First-principles data

Within SevenNet-l3i5 (machine-learned potential), PbHg$_{3}$Se$_{2}$Te$_{2}$ (space group No. 6) is found to have a formation enthalpy of -0.22 eV/atom.

ScGaSi$_{2}$O$_{7}$ (space group No. 5) was studied in GGA-PBE, where its formation enthalpy equals -2.71 eV/atom.

CuBiO2 (space group P4mm) was studied in vdW-DF-cx (remark: doubtful: it includes the strain energy of another functional's geometry), where its formation enthalpy equals -0.81 eV/atom.

GaP (gallium phosphide) (space group No. 166) was studied in r²SCAN (remark: doubtful: it includes the strain energy of another functional's geometry), where its formation enthalpy equals -0.36 eV/atom. Experimentally, GaP (F-43m) has a formation enthalpy of -103 kJ/mol (from red phosphorus, at 298 K, by solution calorimetry in liquid tin).

Within GGA-PBE, MgCoO$_{2}$ (magnesium cobalt oxide) (space group No. 166) (remark: doubtful: it includes the strain energy of another functional's geometry) is found to have a formation enthalpy of -1.60 eV/atom.

ZrAlInC (zirconium aluminum indium carbide) (space group No. 187) was studied in PET-OMat-S (machine-learned potential), where its formation enthalpy equals -0.28 eV/atom.

cubic PbZrO3 (space group Pm-3m) was studied in r²SCAN, where its formation enthalpy equals -2.66 eV/atom.

Within GGA-PBEsol, Ca$_{3}$Hf$_{3}$Pb$_{2}$C$_{2}$ (calcium hafnium lead carbide) (space group No. 115) is found to have a formation enthalpy of -0.28 eV/atom.